Calculated properties

| Crystal | Space group | System | Method | Result | expt. |
|---|---|---|---|---|---|
| InVP2Cl2 | Pm | +1% biaxial strain parallel to (100), zero out-of-plane strain | DFT-LDA | largest spin moment on one atom 2.112 μB | - |
| MnSe2 | Pa-3 | - | HSE06 hybrid DFT | largest spin moment on one atom 1.192 μB | MnSe2 (cubic, Pa-3): ordered moment = 5 μB (for Mn, 4.2 K) |
| Mn2CoO3 | P-3m1 | - | revPBE | largest spin moment on one atom 4.314 μB | - |
| GeCr2SiTe6 | R3 | [1-100], [11-20] shear strain component = +2.25% | PBEsol0 | largest spin moment on one atom 3.367 μB | - |
| Rb2AgCrF6 | Fm-3m | - | r2SCAN meta-GGA | largest spin moment on one atom 2.855 μB | - |
| CdMn3Te4 | R3m | biaxial ε∥ = +0.8%, (0001) plane | mBJ | largest spin moment on one atom 4.455 μB | - |
| Cr2F5 | C2/c | under uniaxial strain of -0.75% in the [010] direction | DFT (PBE) | largest spin moment on one atom 3.612 μB; energy relative to the unstrained cell 0.548 meV/atom; uniaxial stress, positive in tension -0.987 GPa | unstrained Cr2F5 (C2/c): ordered moment = 2.66 μB (for Cr, 2 K, neutron powder diffraction) |
| orthorhombic Ca3Mn2O7 | Cmc21 | under uniaxial strain of +1.5% in the [001] direction | DFT-LDA | largest spin moment on one atom 2.814 μB | - |